r2SCAN+rVV10 predicts that the (100) orthorhombic Pt3Si surface (8.3 Å slab) has a density of states N(E) averaged over approximately E_F ± 0.2 eV of 0.514 states/eV per atom.

PBEsol gives an I_Te center (site 1 of 2) in monoclinic Sn5Te6 (#12) (1-in-18 replacement) an energy of substitution of -0.68 eV.

PET-OMat-S (machine-learned potential) gives a Ni_Pt center (site 1 of 3) in tetragonal La2Pt4Al3Si (#115) (1-in-16 replacement) an energy of substitution of 1.30 eV.

r2SCAN gives a neutral V_P center (site 1 of 2) in triclinic TaWMo4P6 (#1) (36-atom supercell) an average outward movement of the atoms coordinating the defect site of 0.016 Å and a largest host-atom relaxation distance of 0.067 Å.

PBEsol predicts that a Sb_P center (9-fold site) in hexagonal MgCo6P4 (#187) (1-in-12 replacement) has a density of states N(E) averaged over approximately E_F ± 0.4 eV of 0.615 states/eV per atom.

PBEsol predicts that the (10-10) trigonal ZrNbMn4 surface (#164) (4.2 Å slab) has a net magnetization of 0.91 Bohr magnetons per atom.

HSEsol gives a (100)-oriented slab of Tl2HSBr (with a thickness of about 12 Å, orientation given in the ordered crystal's own axes) a conduction band minimum below the vacuum level of 2.82 eV.

rVV10 gives a neutral Al_i center in monoclinic InAlS3 (#12) (30-atom supercell) (remark: doubtful: the moment doesn't fit the electron count, so bands are partly filled on this k-mesh) a total spin moment m_s of the cell of 0.893 μ_B and a highest spin magnetic moment among all atomic sites of 0.089 μ_B.

PBEsol predicts that a Gd_Ta center in M'-YTaO4 (1-in-4 replacement) has a cell length a of 5.208 Å, a unit cell dimension b of 5.404 Å, a cell parameter along the c axis of 5.262 Å, an avg. dopant–NN distance (6 neighbors) of 2.270 Å and a change in average atomic volume of 1.754 %.

r2SCAN predicts that tetragonal CdSnWO6 (#102) has an E_f of -1.91 eV/atom.

MS1 gives the (101) surface of MnAl (I41/amd) (13.2 Å film) a net magnetization of 1.52 Bohr magnetons per atom.

HSE06 predicts that Cl substituting for S in Ge4SSe3 (P21) (1 in 4) has a calculated widest band gap in the vicinity of the Fermi level of 1.337 eV and a calculated energy gap between occupied and unoccupied states of 0.000 eV. Experimentally, GeS0.25Se0.75 (alloy, Pnma) has a band gap of 1.27 eV (nanostructure, diffuse reflectance).

r2SCAN predicts that a neutral V_W center (next to 9 Nb and 5 W) in triclinic Nb4W3 (#1) (35-atom supercell) has an average outward movement of the atoms coordinating the defect site of -0.024 Å and a largest host-atom relaxation distance of 0.093 Å.

vdW-DF-cx predicts that B1 MgSe (remark: doubtful) has an electron band mass of 0.29 m0.

r2SCAN+SOC predicts that a Pb_Nb center (5-fold site) in tetragonal BaNb4O6 (#123) (1-in-16 replacement) has a density of states N(E) averaged over approximately E_F ± 0.4 eV of 0.216 states/eV per atom.

SevenNet-l3i5 (machine-learned potential) gives tetragonal RhPd8 (#139) an atomic volume of 15.3 Å³ per atom.

optB88-vdW gives a neutral H_i center in triclinic Sr3CuSn3 (#2) (28-atom supercell) a density of states N(E) averaged over approximately E_F ± 0.4 eV of 0.394 states/eV per atom.

PET-OMat-S (machine-learned potential) predicts that Mn8FeCoPt6 (Fmmm) (remark: not the ground state) has an atomic volume of 14.4 Å³ per atom.

HSE06 predicts that the (100) orthorhombic ordered Mg0.4Cd0.4Zn0.2S surface (#44) (8.0 Å slab) has a conduction band minimum below the vacuum level of 3.48 eV.

vdW-DF-cx predicts that Hg substituting for In in Y5Ag2In (I4/mcm) (1 in 4) has a density of states N(E) averaged over approximately E_F ± 0.4 eV of 1.281 states/eV per atom.

PBEsol predicts that trigonal CeAl2Ge2 (#164) has a spin polarization ratio near the Fermi energy of 67.61 % and a highest spin magnetic moment among all atomic sites of 0.750 μ_B.

r2SCAN predicts that Co10CuNi (Cm) has a density of states N(E) averaged over approximately E_F ± 0.4 eV of 0.825 states/eV per atom, a spin polarization ratio near the Fermi energy of -69.04 %, a highest spin magnetic moment among all atomic sites of 1.860 μ_B and a mixing energy relative to Co5Ni and Co5Cu in the Amm2 structure of 9.063 meV atom⁻¹.

PBEsol gives a (010)-oriented slab of LaCo2Zn5 (with a thickness of about 7 Å, orientation given in the ordered crystal's own axes) (remark: doubtful) a density of states N(E) averaged over approximately E_F ± 0.2 eV of 0.599 states/eV per atom.

MACE-MPA-0 (machine-learned potential) predicts that trigonal Ba2NiPtO6 (#156) (remark: doubtful) has a Voigt–Reuss–Hill shear modulus of 28.89 GPa, an E_VRH of 78.01 GPa, a maximum phonon frequency at Γ (simulation cell) of 597.9 1/cm, a mixing energy relative to BaNiO3 and BaPtO3 in the P63mc structure of 4.155 meV atom⁻¹ and an isotropic Poisson ratio (VRH) of 0.350.

LDA predicts that Al2Ga3N3As2 (C2) (remark: doubtful: it includes the strain energy of another functional's geometry) has an E_f of -0.60 eV/atom.

BLYP gives the (11-20) L11 AuCu surface (12.7 Å slab) (remark: doubtful: it includes the strain energy of another functional's geometry) a surface energy of 0.92 J/m2.

HSE06 gives the (110) tetragonal Fe3CoNi surface (#99) (6.9 Å slab) a net magnetization of 2.37 Bohr magnetons per atom.

r2SCAN gives the (11-20) surface of Pb2CdSTe2 (P-3m1) (10.8 Å film) a surface energy of 0.28 J/m2.

rVV10 gives a neutral S vacancy in TaWSSe3 (P-3m1) (36-atom cell) a density of states N(E) averaged over approximately E_F ± 0.4 eV of 0.403 states/eV per atom.

HSE06 gives Al substituting for Ga (5-fold site) in Y3Au7Ga4 (P-1) (1 in 8) an energy of substitution of -0.22 eV.

PBEsol gives a neutral V_Si center in tetragonal LaRh2ZnSi (#129) (30-atom supercell) a density of states N(E) averaged over approximately E_F ± 0.4 eV of 0.451 states/eV per atom.

OFR2 predicts that orthorhombic W3SeS (#63) has a density of states N(E) averaged over approximately E_F ± 0.4 eV of 0.731 states/eV per atom.